First-principles data

A-type scandium oxide by r2SCAN => volume 11.1 Å³/atom; vs lab value: Sc2O3 (Ia-3): volume = 11.89 Å³/atom (296 K, diffraction)
InGaN2 [P3m1] by PET-MAD-S 1.6 (machine-learned potential) => volume 13.4 Å³/atom
potassium yttrium tetrafluoride [R-3m] by SevenNet-l3i5 (machine-learned potential) => volume 16.6 Å³/atom; vs lab value: KYF4 (P32): volume = 16.39 Å³/atom (293 K, diffraction)
CaAsP2 [C2/m] by PBEsol => volume 20.3 Å³/atom
FeCoB2 [Pmc21] by PBEsol => volume 7.6 Å³/atom
InBiTaSbO8 [Cm] by PBE => volume 14.2 Å³/atom
Pb4SeSTe2 [P2/m] by GFN1-xTB (tight binding) => volume 27.2 Å³/atom
CrMo3FeCoB4 [Pm] by PBE => volume 10.0 Å³/atom
CaPd2Si2 [I4/mmm] by PBEsol => volume 17.1 Å³/atom
KBiS2 [R-3m] by r2SCAN => volume 27.3 Å³/atom; vs lab value: volume = 27.18 Å³/atom (293 K, diffraction)
AgCrSeTe [R3m] by PET-OMat-S (machine-learned potential) => volume 23.8 Å³/atom
cesium oxide [R-3m] by PBE => volume 39.1 Å³/atom; vs lab value: volume = 33.10 Å³/atom (diffraction)